Compound  Space group  System  Method  Cell volume per atom [Å^3/atom]  lab value
Cu2ZnSi2  C2/m  -  HSEsol  14.4  -
TaTi3C2Ge2  Pmm2, no. 25  -  PBEsol  13.9  -
α-SrSiO3  C2/c  -  r²SCAN  15.0  volume = 14.92 Å³/atom (293 K, diffraction)
Mn2Ir2Co2GaSi  P-4m2, no. 115  +0.75% biaxial strain in the (001) plane  HISS  13.1  -
Ga2TeSe  P-3m1, no. 164  at 4 GPa  r2SCAN+D3(BJ)  24.8  -
HfAuSiAs  P4/nmm, no. 129  -  PBEsol  17.5  -
LiNbRhTl  F-43m  -  PBEsol  15.8  -
Cs4Mg2Cd2Sb3As  Fmm2  at 1.5 GPa  r²SCAN  33.4  -